First-principles data

orthorhombic In4Al2As3Sb3 [Amm2], at 3 GPa / GGA-PBEsol / cell volume per atom: 22.6 Å³ per atom
wurtzite GaN, -1.5% uniaxial strain along [0001] / PBE+D3(BJ) / cell volume per atom: 11.4 Å³ per atom; vs experimental value: unstrained GaN (P63mc): volume 11.52 Å³/atom (diffraction)
zinc-blende Si0.5Ge0.5 [F-43m] / GFN1-xTB (tight binding) / cell volume per atom: 23.1 Å³ per atom
thortveitite-type In2Ge2O7 [C2/m] / HSE06@PBE / computed direct gap Eg,dir: 3.761 eV; vs experimental value: band gap 4.43 eV
rhombohedral ordered Ge0.75Si0.25 [R3m], -3% biaxial strain in the (10-10) plane / HSE / computed direct gap Eg,dir: 0.703 eV
CrOI, freestanding sheet / HSE (remark: not the ground state) / magnetic moment per atom: 1.00 μB/atom
cubic intermetallic Cu2NiAg [F-43m] / EAM (force field) / cell volume per atom: 13.5 Å³ per atom
tetragonal Ga3P2As [I-4m2] / GGA-PBE / ΔEf: -0.39 eV per atom
hexagonal zirconium ruthenium carbide (ZrRuC) [P-62m] / BLYP / elastic modulus C33: 356.5 GPa / elastic modulus C44: 108.0 GPa
Zn3S2Te [P3m1] / optB88-vdW / bulk modulus K: 63 GPa
trigonal In2GaTe2Se [P3m1] / GGA-PBEsol / unit-cell parameter a: 4.219 Å / length of lattice vector c: 10.19 Å / volumetric mass density: 6.700 g/cm^3 / mean nearest-neighbour distance: 2.935 Å / shortest In nearest-neighbour distance: 2.873 Å / longest center-to-vertex distance in the In coordination polyhedron: 3.073 Å
monoclinic silver cadmium indium selenide (AgCd2InSe4) [Cm] / GGA-PBE / volumetric mass density: 5.385 g/cm^3 / mean nearest-neighbour distance: 2.638 Å / unit-cell parameter a: 14.45 Å / b-axis lattice constant: 4.350 Å / length of lattice vector c: 7.590 Å / lattice angle β of the conventional cell: 99.41 degrees
tetragonal magnesium zinc oxide (MgZn2O3) [I-4m2], -1.2% biaxial strain in the (001) plane / GGA-PBEsol / unit-cell parameter a: 3.199 Å / length of lattice vector c: 13.76 Å / volumetric mass density: 4.790 g/cm^3 / mean nearest-neighbour distance: 1.966 Å / shortest Zn nearest-neighbour distance: 1.969 Å / longest center-to-vertex distance in the Zn coordination polyhedron: 1.972 Å
orthorhombic intermetallic MnFePd3Ni3 [Amm2] / LDA / computed band gap: 0.00 eV
monoclinic yttrium tantalum oxide (YTaO4) [C2/m] / MACE-MPA-0+D3(BJ) (machine-learned potential) (remark: without LO-TO splitting) / highest phonon wavenumber at q = 0 (without LO–TO splitting): 821 cm^-1; vs experimental value: YTaO4 (M fergusonite (monoclinic)): highest zone-centre phonon 825 cm⁻¹ (Raman-active modes only, Raman spectroscopy)
monoclinic ordered In0.5Ga0.5N [Cm], +0.5% uniaxial strain along [001] / PBE+D3(BJ) / computed direct gap Eg,dir: 0.469 eV; vs experimental value: In0.5Ga0.5N (alloy, wurtzite, P63mc): band gap 1.75 eV (film, 295 K, optical absorption)